Fe$_2$(SeO$_3$)$_3$ [P6$_3$/m] / DFT (PBEsol) / lattice parameter a 7.918 Å / length of lattice vector c 7.336 Å [measured: a = 7.872, c = 7.326 Å (293 K, diffraction)]